DFT results

Within DFT (PBEsol), orthorhombic MgAl2S4 [Pnma] is found to have a cell length a of 12.48 angstrom, a cell parameter along the b axis of 7.194 angstrom, a lattice parameter c of 5.909 angstrom, a calculated density of 2.585 g/cc, a mean NN distance of 2.317 angstrom and a shortest S nearest-neighbour distance of 2.237 angstrom. Experimentally, it has a = 12.511, b = 7.22, c = 5.921 Å (diffraction, on the paper's own axes).
anatase TiO2 (-1% axial strain in the [110] direction) was studied in GFN1-xTB (tight binding), where its ΔE vs. the undeformed cell equals 0.622 meV atom⁻¹ and its σ (uniaxial, tension positive) equals -1.934 GPa.
Within DFT (PBE), monoclinic ScBN2 [Cm] (biaxially strained by +1% in the (001) plane) is found to have a direction-averaged hole mass mh (harmonic mean) of 0.882 m_e, a ΔE vs. the undeformed cell of 1.522 meV atom⁻¹ and a mean in-plane normal stress in the tension-positive convention of 2.647 GPa.
tetragonal TaRu2Al [P4/mmm] (shear strain of +2.25% between the [100] and [001] directions) was studied in r2SCAN meta-GGA, where its mean NN distance equals 2.638 angstrom, its shortest Ta nearest-neighbour distance equals 2.663 angstrom and its largest Ta–ligand distance in the first coordination shell equals 2.700 angstrom.
Within HSE06 hybrid DFT, Pb4SSeTe2 [Pmm2] is found to have a calculated direct gap Eg,dir of 0.868 eV.
orthorhombic Ba2InSbSe5 [Cmc2_1] (+0.75% axial strain in the [001] direction) was studied in SevenNet-0+D3(BJ) (machine-learned potential), where its ΔE vs. the undeformed cell equals 0.138 meV atom⁻¹ and its σ (uniaxial, tension positive) equals 0.198 GPa.
Within WC, wurtzite GaP [P63mc] (+1% uniaxial strain along [1-100]) is found to have a conduction-band effective mass of 0.17 m_e. Experiment gives unstrained GaP (zincblende, F-43m) an electron mass of 0.35 m_e.
Within DFT (PBE), orthorhombic La2YAl3O9 [Cmmm] (biaxially strained by +3% in the (001) plane) is found to have a cell length a of 5.508 angstrom, a cell parameter along the b axis of 16.51 angstrom, a lattice parameter c of 3.701 angstrom, a calculated density of 5.839 g/cc, a mean NN distance of 2.055 angstrom and a shortest Al nearest-neighbour distance of 1.851 angstrom.
Within DFT-LDA, MgZnO2 [P-4m2] (+1.8% shear strain between [100] and [001]) is found to have a ΔE vs. the undeformed cell of 0.848 meV atom⁻¹ and a τ_shear of 1.321 GPa.
rhombohedral ordered Ga0.5In1.5O3 [R3] was studied in DFT (PBEsol), where its calculated band gap equals 1.31 eV.
monoclinic ordered Ga0.25Al0.75P0.25As0.75 [Cm] (+0.8% axial strain in the [010] direction) was studied in WC, where its direction-averaged hole mass mh (harmonic mean) equals 0.221 m_e, its ΔE vs. the undeformed cell equals 0.485 meV atom⁻¹ and its σ (uniaxial, tension positive) equals 0.875 GPa.
Within PET-MAD-S 1.6 (machine-learned potential), monoclinic ordered GeS1.25Te0.25Se0.5 [Cm] is found to have a heat of formation of -0.17 eV per atom.
orthorhombic ordered Hf0.75Zr0.25O2 [Pmm2] was studied in RPBE (remark: doubtful: it includes the strain energy of another functional's geometry), where its heat of formation equals -3.21 eV per atom.
PbZnSiS4 [R3m] (-1.5% biaxial strain in the (0001) plane, other dimensions held) was studied in PBE+D3(BJ), where its mean NN distance equals 2.403 angstrom, its shortest Zn nearest-neighbour distance equals 2.228 angstrom and its largest Zn–ligand distance in the first coordination shell equals 2.441 angstrom.
Within r2SCAN meta-GGA, monoclinic Ti4Ta3VC8 [C2/m] (+1.2% axial strain in the [001] direction) is found to have a cell length a of 10.69 angstrom, a cell parameter along the b axis of 6.166 angstrom, a lattice parameter c of 5.413 angstrom, a calculated density of 8.716 g/cc, a mean NN distance of 2.170 angstrom and a shortest Ta nearest-neighbour distance of 2.195 angstrom.
Within DFT (PBE), tetragonal NbRu [P4/mmm] is found to have a calculated band gap of 0.00 eV.